Within r²SCAN+rVV10, ZnGaGeAs3 in C2221 is found to have a volume of 22.3 Å³ per atom.
Mg2 P2 Sr1 in P-3m1, trigonal was studied in DFT-r2SCAN, where its volume equals 23.2 Å³ per atom.
Within r²SCAN+U, Mg3RuW4O16 in P-1 is found to have a volume of 10.9 Å³ per atom.
Within r²SCAN+U, Ca1 Co1 O8 P2 Sr1 in P-1, triclinic is found to have a volume of 12.6 Å³ per atom.
Within DFT-r2SCAN, Ca1 O1 in P6<sub>3</sub>/mmc, hexagonal is found to have a volume of 13.8 Å³ per atom. In experiments on Ca1 O1 (Fm-3m), the volume is 13.92 Å³/atom (298 K, diffraction).
Cu4 Si1 in Cmcm, orthorhombic was studied in DFT-r2SCAN, where its volume equals 11.6 Å³ per atom.
Within DFT-r2SCAN, Ti6MnCu4Cd2 in I4/mmm is found to have a volume of 15.2 Å³ per atom.
Within DFT-r2SCAN, Y16Bi16H in P-4m2 (no spin) is found to have a volume of 30.6 Å³ per atom.
Within r²SCAN+rVV10, In24 O1 Ra27 Rb1 Se19 in Cm, monoclinic is found to have a volume of 36.2 Å³ per atom.
Within DFT-r2SCAN, La5 O13 Si3 in P6<sub>3</sub>/m, hexagonal is found to have a volume of 14.2 Å³ per atom.
Within DFT-r2SCAN, Cu4 In1 Th1 in F-43m, cubic is found to have a volume of 16.5 Å³ per atom.
Within DFT-r2SCAN, Ni2RuW3O12 in Cmm2 is found to have a volume of 10.7 Å³ per atom.